Calculated properties

formula  space group  case  functional  remark  result  experiment
Pt4GeS5  R-3m  -  PBEsol  -  enthalpy of formation -0.10 eV atom⁻¹  -
R-Nb2O5  C2/m  -1.5% biaxial strain in the (100) plane  HSE06  -  longest O–X distance (X = first-shell neighbor) 2.212 angstrom  -
black orthorhombic CsPbI3  -  -  PBEsol  -  compression modulus 13 GPa  bulk modulus = 14 GPa (powder, synchrotron XRD in a diamond anvil cell)
fct FePt  -  P = 8 GPa  WC  -  volume per atom 13.1 Å3/atom  FePt (P4/mmm) at ambient pressure: volume = 13.70 Å³/atom (diffraction)
hexagonal UIr3B2  P6/mmm  -  LDA  -  volume per atom 13.0 Å3/atom  volume = 13.24 Å³/atom (diffraction)
tetragonal Lu2IrCo  P4/mmm  -  WC  -  total magnetic moment per atom 0.10 μB per atom  -
Fe8Li3ZnGe4  I4/mmm  -  r2SCAN  doubtful: it relaxed to a cell whose proportions differ from the given one's by over 8%  volume per atom 14.4 Å3/atom  -
monoclinic Ba2VO3  C2/m  same cell size and shape as Sr2VO3  HSE06  -  maximum atom-resolved spin moment 2.409 μB  -
rhombohedral Sn3Ge2SiN8  R3m  [1-100] axis strained uniaxially by +1%  r2SCAN  -  calculated smallest direct gap 1.024 eV  -
cubic Fe3Zn  Fm-3m  -  PBEsol+DMFT  -  highest long-lived on-site d-electron moment in the paramagnetic (PM) phase 2.141 μB; highest instantaneous on-site magnetic moment of the d electrons 2.486 μB  -
trigonal InAl3SbAs3  P3m1  same cell size and shape as GaAl3SbAs3  PBEsol  -  calculated band gap 0.46 eV  -
L10 AuCu  P4/mmm  -  WC  -  volume per atom 14.5 Å3/atom  volume = 14.39 Å³/atom (diffraction)